[EAM (force field)] AlW4Mo5 intermetallic (No. 123): K_0 = 240 GPa
[PET-OMat-S+D3(BJ) (machine-learned potential)] ordered Mg0.2Zn0.8Se0.2Te0.8 (No. 160): elastic stiffness constant C44 = 15.11 GPa, ν_H = 0.323, v_L (polycrystal) = 3.720 km/s, transverse sound velocity v_t of the polycrystalline aggregate = 1.903 km/s, θ_D from elastic constants = 209.2 K
[DFT-PBEsol] CdSeO4 (No. 63): volume = 14.3 Å3/atom
[mTASK] SnGe2Br6 (No. 12): effective mass of electrons = 0.56 m_0
[PET-MAD-S 1.6 (machine-learned potential)] niobium carbide (NbC) (No. 194): volume = 11.3 Å3/atom [observed: NbC (Fm-3m): volume = 11.16 Å³/atom (diffraction)]
[MACE-MPA-0 (machine-learned potential)] MgNi2Ga intermetallic (No. 225): volume = 13.1 Å3/atom
[PBEsol+SOC] MgZnPbCrO6 (No. 146): hole eff. mass (directional harmonic avg.) = 1.235 m_0
[DFT-PBEsol] ordered Hf0.5Zr0.5O2 (No. 88): volume = 10.9 Å3/atom
[DFT-PBEsol] zirconium titanium aluminum arsenide (ZrTi5AlAs2) (No. 38): formation energy per atom = -0.62 eV/atom
[hybrid DFT (HSE06)] Mo2VSe2Te4 (No. 156): highest spin magnetic moment among all atomic sites = 1.434 μ_B
[hybrid DFT (HSE06)] ScB3N4 (No. 38), Ima2 order: crystal density = 3.423 g/cm3, nearest-neighbor distance averaged over all atoms = 1.582 Å, unit-cell edge length a = 2.640 Å, unit-cell parameter b = 7.068 Å, unit-cell edge length c = 6.936 Å
[WC] Ca2LaSbO6 (No. 14) (remark: doubtful: it includes the strain energy of another functional's geometry): formation energy per atom = -2.77 eV/atom
[hybrid DFT (HSE06)] CoNiAl (P3m1) (remark: doubtful: the cell isn't fully relaxed): volume = 12.9 Å3/atom
[DFT (r2SCAN)] Cu4In2Sn (R-3m), at 3 GPa: volume = 16.8 Å3/atom
[DFT (r2SCAN)] CoPt5Cu4 intermetallic (No. 123): elastic stiffness constant C13 = 180.5 GPa, elastic stiffness constant C33 = 245.9 GPa, elastic stiffness constant C44 = 100.1 GPa, highest spin magnetic moment among all atomic sites = 2.233 μ_B, ν_H = 0.344, v_L (polycrystal) = 4.442 km/s
[PET-OMat-S (machine-learned potential)] Ti3Si (Pm-3n): v_L (polycrystal) = 6.408 km/s, transverse sound velocity v_t of the polycrystalline aggregate = 3.355 km/s, θ_D from elastic constants = 447.8 K
[r2SCAN+rVV10] lead tin oxide (PbSnO3) (No. 12): crystal density = 8.167 g/cm3, nearest-neighbor distance averaged over all atoms = 2.097 Å, unit-cell edge length a = 14.23 Å, unit-cell parameter b = 3.249 Å, unit-cell edge length c = 7.557 Å, β (conventional cell) = 119.5 degrees [observed: PbSnO3 (phase not stated): density = 8.1 g/cm³]
[hybrid DFT (HSE06)] Ba2CaMgCd2Bi2As2 (No. 8): Bi-site bond distance averaged over the first neighbor shell = 2.908 Å
[PBEsol0] Be2CdSe3 (Cc), on the lattice of Be2ZnSe3: calculated energy band gap = 3.95 eV
[WC] hafnium zirconium platinum antimonide (HfZr2Pt4Sb4) (No. 121) (remark: doubtful: it includes the strain energy of another functional's geometry): formation energy per atom = -0.88 eV/atom
[SevenNet-0 (machine-learned potential)] strontium scandium tantalum oxide (Sr2ScTaO6) (No. 123): volume = 13.7 Å3/atom
[WC] MgY3Rh3Zn2 (Amm2) (remark: doubtful: it includes the strain energy of another functional's geometry): formation energy per atom = -0.69 eV/atom
[DFT (r2SCAN)] CuGe2As3 (No. 9), at 0.5 GPa: unit-cell edge length a = 6.830 Å, unit-cell parameter b = 11.86 Å, unit-cell edge length c = 6.848 Å, crystal density = 5.497 g/cm3, nearest-neighbor distance averaged over all atoms = 2.367 Å, minimum first-shell coordination distance d_min of Cu = 2.334 Å
[PET-OMAD-S (machine-learned potential)] hafnium germanide (Hf3Ge2) (No. 127): volume = 18.4 Å3/atom